| crystal | symmetry | system | observed | theory | remark | result |
|---|---|---|---|---|---|---|
| orthorhombic Ru4Co2PtNi | #38 | - | - | AM05 | doubtful: it includes the strain energy of another functional's geometry | enthalpy of formation 0.1 eV atom⁻¹ |
| Ti2Nb2AgCu5 | P4mm | - | - | r2SCAN+rVV10 | - | calculated band gap Eg 0.0 eV |
| triclinic Ag2CdSnSTe3 | #1 | - | - | GW (G₀W₀@HSE06) | - | calculated band gap Eg 0.9 eV |
| rhombohedral PtAgF6 | #148 | - | - | GGA-PBEsol | - | enthalpy of formation -1.3 eV atom⁻¹ |
| V2WFe | Fm-3m | - | - | MACE-MPA-0 (machine-learned potential) | - | bulk modulus B 268 GPa |
| monoclinic C2H6Br2SSe | #14 | at 1.5 GPa | - | LDA | - | calculated minimum vertical band gap 2.066 eV |
| cubic In4Sn4Bi3Sb | #215 | at 1 GPa | - | GGA-PBEsol | doubtful | density of states within about 0.4 eV of the Fermi energy 0.316 states/eV per atom |
| rhombohedral Sc4PdPt2Ga | #166 | - | - | MACE-MPA-0 (machine-learned potential) | - | G_Hill 39.51 GPa; VRH Young's modulus 105.7 GPa; C11 169.1 GPa; C12 82.48 GPa; C13 74.07 GPa; C33 176.2 GPa |
| NbCr3CN3 | P3m1 | - | - | PET-OMat-S (machine-learned potential) | - | bulk modulus B 276 GPa |
| orthorhombic SiS | #36 | +2.25% uniaxial strain along [100] | - | rVV10 | - | total energy per atom referenced to zero strain 5.147 meV/atom; σ_uniaxial (tensile > 0) 3.252 GPa |
| Sc3AuGa3Ge2 | P-62m | - | - | MACE-MPA-0 (machine-learned potential) | - | C44 50.86 GPa; Poisson's ratio νH in the Hill approximation 0.344; polycrystalline longitudinal sound velocity 4.535 km/s; shear sound speed (polycrystalline) 2.209 km/s; elastic-constant Debye temperature TD 280.8 K |
| IrPt2PdSi4 | Pm | - | - | PET-OMAD-S (machine-learned potential) | without LO-TO splitting | maximum zone-center phonon frequency (no LO-TO splitting) 422 cm⁻¹ |
| cubic Si3As4 | #215 | -4.5% uniaxial strain along [111], other dimensions held | - | PET-MAD-S 1.6 (machine-learned potential) | - | lowest ω_opt(Γ) (< 0 if imaginary) 96.30 cm⁻¹ |
| rhombohedral CB4Cl6O | #160 | at 1 GPa | CB4Cl6O (R3m) at ambient pressure: a = 11.15, c = 7.586 Å (292 K, diffraction) | r2SCAN+D3(BJ) | - | a-axis lattice constant 10.61 Å; lattice constant c 7.273 Å; ρ_calc 1.995 g cm⁻³; ⟨dNN⟩ 1.612 Å |
| orthorhombic Al2TaC2 | #71 | at 3 GPa | - | r2SCAN+SOC | - | atomic volume 12 A^3/atom |
| trigonal La2Au6Tl | #164 | - | - | HSE | - | calculated band gap Eg 0.0 eV |